Simulation summary

cubic SrZrO<sub>3</sub> [Pm-3m, No. 221], at 5 GPa
functional: DFT (PBEsol)
remark: without LO-TO splitting
maximum zone-center phonon frequency (no LO-TO splitting): 598 cm-1

tetragonal Ti<sub>2</sub>Pd<sub>3</sub>AlI<sub>2</sub> [I-4m2, No. 119]
functional: DFT-LDA
DOS within ~0.2 eV of E<sub>F</sub>: 0.918 states/eV per atom

rhombohedral InGaO<sub>3</sub> [R3c, No. 161], +1.5% biaxial strain in the (0001) plane
functional: AM05
orientationally averaged effective hole mass (harmonic average): 1.609 m_0
E(ε) − E(0): 5.758 meV/atom
⟨σ<sub>∥</sub>⟩ (tension positive): 5.386 GPa

α-Ga<sub>2</sub>O<sub>3</sub> [R-3c, No. 167], +2.4% biaxial strain in the (0001) plane, other dimensions held
functional: DFT (PBEsol)
remark: without LO-TO splitting
maximum zone-center phonon frequency (no LO-TO splitting): 622 cm-1
experimental value: Ga2O3 (corundum, R-3c): highest zone-centre phonon = 686.7 cm⁻¹ (film, Raman scattering)

fcc Ni
functional: PW91
DOS within ~0.2 eV of E<sub>F</sub>: 1.603 states/eV per atom
average band velocity magnitude at E<sub>F</sub>: 2.905 10⁵ m/s
spin polarization P close to the Fermi level: -78.68 %
maximum local spin moment: 0.617 μ_B
experimental value: ordered moment = 0.62 μB (for Ni, neutron scattering)

tetragonal Mn<sub>6</sub>AuAlC<sub>2</sub> [P4/mmm, No. 123]
functional: PET-OMat-S (machine-learned potential)
incompressibility: 149 GPa

rhombohedral GaAlAsSb [R3m, No. 160]
functional: DFT (PBE)
mean atomic volume: 27 Å3/atom

Al2NiCu [Fm-3m]
functional: EAM (force field)
lowest Γ-point phonon frequency excluding acoustic modes (imaginary reported as negative): 152.3 cm-1

orthorhombic Mg<sub>2</sub>CdSnS<sub>4</sub> [Pmm2, No. 25]
functional: vdW-DF
electron effective mass: 0.31 m_0

Ga<sub>2</sub>Se<sub>2</sub>Te, 2D sheet, on the lattice of Sb2Se2Te
functional: DFT (PBE)
remark: doubtful
work function φ: 5.4 eV

trigonal TaCrN<sub>2</sub> [P3m1, No. 156], no spin
functional: SCAN
calculated VBM–CBM gap: 0.0 eV

rhombohedral MgCdSn<sub>2</sub>O<sub>6</sub> [R3, No. 146], +2% biaxial strain in the (0001) plane, other dimensions held
functional: MACE-MPA-0 (machine-learned potential)
E(ε) − E(0): 11.14 meV/atom
⟨σ<sub>∥</sub>⟩ (tension positive): 6.896 GPa

half-Heusler MnPtSn [F-43m, No. 216]
functional: DFT (PBEsol)
DOS within ~0.2 eV of E<sub>F</sub>: 0.624 states/eV per atom
average band velocity magnitude at E<sub>F</sub>: 5.069 10⁵ m/s
spin polarization P close to the Fermi level: -20.80 %
maximum local spin moment: 3.632 μ_B
experimental value: ordered moment = 3.52 μB (cubic half-Heusler, for Mn, 2 K, powder neutron diffraction)

layered α-LiAlO<sub>2</sub>, +1% uniaxial strain along [0001]
functional: PBE+D3(BJ)
lowest Γ-point phonon frequency excluding acoustic modes (imaginary reported as negative): 265.3 cm-1

Zn2SiGeAs4 [Pc]
functional: DFT (PBEsol)
orientationally averaged effective hole mass (harmonic average): 0.125 m_0

CuPt-type InGaAs<sub>2</sub>
functional: PBE+D3(BJ)
remark: without LO-TO splitting
maximum zone-center phonon frequency (no LO-TO splitting): 251 cm-1

monoclinic RuCoNi<sub>2</sub>B<sub>4</sub> [Pm, No. 6]
functional: DFT (PBE)
E<sub>form</sub>: -0.3 eV/atom

monoclinic MgGeO<sub>3</sub> [Cm, No. 8], +1% uniaxial strain along [100]
functional: DFT (PBEsol)
remark: doubtful: the gap is so narrow that the bands may be inverted
orientationally averaged effective hole mass (harmonic average): 3.757 m_0

monoclinic Y<sub>2</sub>Sc<sub>3</sub>InN<sub>6</sub> [Cm, No. 8]
functional: DFT (PBE)
orientationally averaged effective hole mass (harmonic average): 0.398 m_0

B2 NbRu [Pm-3m, No. 221]
functional: r2SCAN meta-GGA
DOS within ~0.2 eV of E<sub>F</sub>: 1.391 states/eV per atom
average band velocity magnitude at E<sub>F</sub>: 3.542 10⁵ m/s

tetragonal Cd<sub>5</sub>Se<sub>2</sub>Te<sub>3</sub> [I-4m2, No. 119]
functional: PET-OMAD-S+D3(BJ) (machine-learned potential)
lowest Γ-point phonon frequency excluding acoustic modes (imaginary reported as negative): 26.26 cm-1

monoclinic Cu<sub>4</sub>Al<sub>3</sub> [C2/m, No. 12], -2% biaxial strain in the (001) plane
functional: DFT (PBEsol)
DOS within ~0.2 eV of E<sub>F</sub>: 0.253 states/eV per atom
E(ε) − E(0): 6.192 meV/atom
⟨σ<sub>∥</sub>⟩ (tension positive): -4.222 GPa

MgZnSn2O6 [R3]
functional: DFT (PBE)
orientationally averaged effective hole mass (harmonic average): 2.152 m_0

trigonal ZrMoN<sub>2</sub> [P-3m1, No. 164]
functional: DFT-LDA
ρ<sub>calc</sub>: 8.466 g/cm³
⟨d<sub>NN</sub>⟩: 2.186 angstrom
unit cell dimension a: 2.910 angstrom
cell parameter along the c axis: 5.757 angstrom
mean distance d<sub>avg</sub> of the 6 nearest atoms from the Zr site: 2.267 angstrom